{"compound": "ScNbP", "space_group": "Pnma, #62", "method": "PBEsol+DMFT", "computed band gap [eV]": 0.00}
{"compound": "Ti4Al3", "space_group": "P63/m, #176", "method": "EAM (force field)", "shear modulus (Hill average) [GPa]": 24.88, "Young's modulus (Hill average) [GPa]": 67.42, "elastic constant C11 [GPa]": 111.0, "elastic constant C12 [GPa]": 64.51, "elastic constant C13 [GPa]": 48.35, "elastic constant C33 [GPa]": 155.4}
{"compound": "SrCa2Zn2", "space_group": "P4/mbm", "system": "Ga substituting for Zn, 1 in 12", "method": "r2SCAN", "density of states within about 0.4 eV of the Fermi level [states/eV per atom]": 0.740}
{"compound": "CdZn3Se2Te2", "space_group": "P3m1, #156", "system": "(11-20) slab, slab thickness = 10.5 Å", "method": "HISS", "computed band gap [eV]": 2.55}
{"compound": "Ti3RuZn2", "space_group": "P4/mmm, #123", "method": "PBEsol", "bulk modulus [GPa]": 154}
{"compound": "PdNiGe", "space_group": "P21/m, #11", "method": "PBEsol", "density of states within about 0.4 eV of the Fermi level [states/eV per atom]": 0.233}
{"compound": "Zr3SnSi", "space_group": "Cmmm, #65", "method": "MACE-MPA-0 (machine-learned potential)", "shear modulus (Hill average) [GPa]": 70.28, "Young's modulus (Hill average) [GPa]": 174.0, "highest zone-centre vibration of the computed cell [cm⁻¹]": 303.9, "Poisson's ratio (Hill average)": 0.238, "longitudinal speed of sound in a polycrystal [km/s]": 5.522, "transverse speed of sound in a polycrystal [km/s]": 3.237}
{"compound": "CaSeO4", "space_group": "I41/a, #88", "system": "neutral Se vacancy defect, 24-atom cell, chemical potentials of the pure elements", "method": "MS2", "remark": "doubtful: it includes the strain energy of another functional's geometry", "defect formation energy [eV]": 6.23}
{"compound": "ZrTi4Co", "space_group": "P4/mmm, #123", "system": "(1 1 0) slab, slab thickness = 6.3 Å", "method": "HSE06", "remark": "doubtful: it includes the strain energy of another functional's geometry", "surface energy [J/m²]": 1.81}
{"compound": "MgPSe3", "space_group": "R-3", "method": "rVV10", "volume [Å³ per atom]": 24.4, "measured": "volume = 23.91 Å³/atom (diffraction)"}
{"compound": "Nb4MnMo", "space_group": "P2/m, #10", "method": "PBEsol", "density of states within about 0.4 eV of the Fermi level [states/eV per atom]": 0.699}
{"compound": "LaCu2Sb2", "space_group": "Cmme, #67", "system": "Cd replacing Sb (4-fold site), 1 of 12 replaced", "method": "PBEsol", "substitution energy [eV]": 0.01}
{"compound": "ordered Ga0.875Al0.125Sb", "space_group": "Pmm2, #25", "system": "neutral Ga vacancy defect (site 3 of 5), 32-atom host supercell", "method": "PBEsol", "computed gap between filled and empty levels [eV]": 0.000}
{"compound": "FePt2Zn", "space_group": "P4/mmm, #123", "method": "PBEsol", "density of states within about 0.4 eV of the Fermi level [states/eV per atom]": 0.512, "spin polarisation near the Fermi level [%]": -39.83, "largest spin moment on one atom [μB]": 3.012}
{"compound": "Ta2Ru3", "space_group": "I4/mmm", "system": "(110) surface, 4.5 Å film", "method": "r2SCAN", "work function [eV]": 4.46}
{"compound": "Ga3Al2B3P8", "space_group": "P222, #16", "system": "Si replacing Ga (site 2 of 2), 1 of 6 replaced", "method": "r2SCAN", "lattice constant a [Å]": 5.084, "lattice constant b [Å]": 5.107, "lattice constant c [Å]": 10.32, "mean distance from the doped site to its 4 nearest neighbours [Å]": 2.272, "change in volume per atom [%]": -0.730}
{"compound": "Sc2CoSi2", "space_group": "C2/m", "system": "(010) surface, 5.9 Å film", "method": "LDA", "remark": "doubtful: it includes the strain energy of another functional's geometry", "surface energy [J/m²]": 2.39}
{"compound": "MgPb7Se8", "space_group": "C2/m", "method": "PET-OMAD-S (machine-learned potential)", "energy of formation [eV per atom]": -0.61}
{"compound": "Ga4SiO8", "space_group": "C2/m", "system": "(110) surface, 8.5 Å film", "method": "MACE-MPA-0 (machine-learned potential)", "surface energy [J/m²]": 1.09}
{"compound": "InGa5N5As", "space_group": "Cm, #8", "system": "neutral N vacancy defect (site 1 of 5), 36-atom cell, chemical potentials of the pure elements", "method": "PBEsol", "defect formation energy [eV]": 1.71}
{"compound": "Ti2IrO5", "space_group": "C2/m, #12", "method": "PBEsol", "remark": "doubtful; without LO-TO splitting", "top optical phonon [cm⁻¹]": 721}
{"compound": "chalcopyrite CuGaS2", "system": "Ru replacing Cu, 1 of 10 replaced", "method": "r2SCAN", "lattice constant a [Å]": 5.333, "lattice constant c [Å]": 10.54, "mean distance from the doped site to its 4 nearest neighbours [Å]": 2.373, "change in volume per atom [%]": 0.790}
{"compound": "Zr5Sn4", "space_group": "P63/mcm, #193", "system": "Pb replacing Sn (8-fold site), doped with 12.5% lead", "method": "HSE06", "density of states within about 0.4 eV of the Fermi level [states/eV per atom]": 0.446}
{"compound": "BaGa3", "space_group": "P63/mmc, #194", "system": "(10-11) slab, slab thickness = 3.6 Å", "method": "r2SCAN", "mean distance to the nearest neighbour [Å]": 2.770, "distance between the film's outermost nuclei [Å]": 2.526, "shortest distance between two atoms [Å]": 2.436}
{"compound": "YRh2Ga2", "space_group": "Cmme, #67", "system": "In replacing Ga (4-fold site), 1 of 12 replaced", "method": "HSE06", "density of states within about 0.4 eV of the Fermi level [states/eV per atom]": 0.385}
{"compound": "BaCaZnSe3", "space_group": "Cmcm, #63", "system": "Sr replacing Ba, 1 of 6 replaced", "method": "SevenNet-0 (machine-learned potential)", "substitution energy [eV]": 0.32}
{"compound": "SrMgAuAg", "space_group": "R3m, #160", "method": "PBEsol", "elastic constant C13 [GPa]": 23.96, "elastic constant C33 [GPa]": 51.89, "elastic constant C44 [GPa]": 18.38, "Poisson's ratio (Hill average)": 0.285, "longitudinal speed of sound in a polycrystal [km/s]": 3.218, "transverse speed of sound in a polycrystal [km/s]": 1.764}
{"compound": "Cd2HgZn2Se5", "space_group": "R3m, #160", "system": "(11-20) slab, slab thickness = 8.3 Å", "method": "HSE06", "surface energy [J/m²]": 0.24}
{"compound": "Pt6Cu3NiAl6", "space_group": "I4mm, #107", "method": "SOGGA11", "remark": "doubtful: it includes the strain energy of another functional's geometry", "energy of formation [eV per atom]": -0.52}
{"compound": "Nb2V3Al", "space_group": "P63/mmc, #194", "system": "(10-10) slab, slab thickness = 12.7 Å", "method": "HSE06", "computed band gap [eV]": 0.00}
{"compound": "SnTaVS6", "space_group": "Cm, #8", "system": "free-standing 2D crystal, layer count 1", "method": "HSE06+D3(BJ)", "net moment [μB per atom]": 0.22}
{"compound": "InBi3Te4", "space_group": "I4/mmm, #139", "method": "HSE06", "remark": "doubtful: it includes the strain energy of another functional's geometry", "energy of formation [eV per atom]": -0.14}